First-principles data

* tetragonal CdZn3S2Te2 [P-4m2, tetragonal], I_Te, 1 in 8: r2SCAN calculated largest Eg near the Fermi energy 1.183 eV, calculated occupied-unoccupied gap 0.000 eV
* Ba2La2ZnW2O12 [R-3], neutral La interstitial, 38-atom cell: r²SCAN+D3(BJ) calculated largest Eg near the Fermi energy 2.225 eV, calculated occupied-unoccupied gap 0.584 eV [measured: undoped Ba2La2ZnW2O12 (R-3): band gap 3.75 eV (powder, diffuse reflectance)]
* Cs3KS2 [P-4m2], O substituting for S, 1 in 8: r2SCAN calculated largest Eg near the Fermi energy 1.847 eV, calculated occupied-unoccupied gap 1.847 eV
* K6CuSi2O8 [P-1], S substituting for O (site 3 of 4), 4.17% S: r²SCAN+D3(BJ)-ATM calculated largest Eg near the Fermi energy 1.238 eV, calculated occupied-unoccupied gap 1.238 eV
* monoclinic In2AlPSb2 [Cm, monoclinic], Mg_Al (next to 2 P and 2 Sb), 1 in 6: r2SCAN calculated largest Eg near the Fermi energy 0.608 eV, calculated occupied-unoccupied gap 0.000 eV
* orthorhombic CsCuBr3 [C222_1, orthorhombic]: r²SCAN+D3(BJ) (remark: doubtful: a missing or small moment may come from starting with too little spin, or none) calculated largest Eg near the Fermi energy 3.161 eV, calculated occupied-unoccupied gap 0.352 eV [measured: band gap 1.8 eV (orthorhombic, face-sharing octahedral dimers, powder, 300 K, diffuse reflectance UV-Vis)]
* hexagonal Bi2Si3O9 [P6_3/m, hexagonal], Co_Bi, 1 in 4: PBEsol+U calculated largest Eg near the Fermi energy 1.961 eV, calculated occupied-unoccupied gap 1.348 eV
* trigonal Zn3Se2Te [P3m1, trigonal], Br_Se (site 1 of 4), 1 in 16: HSE06 calculated largest Eg near the Fermi energy 1.149 eV, calculated occupied-unoccupied gap 0.000 eV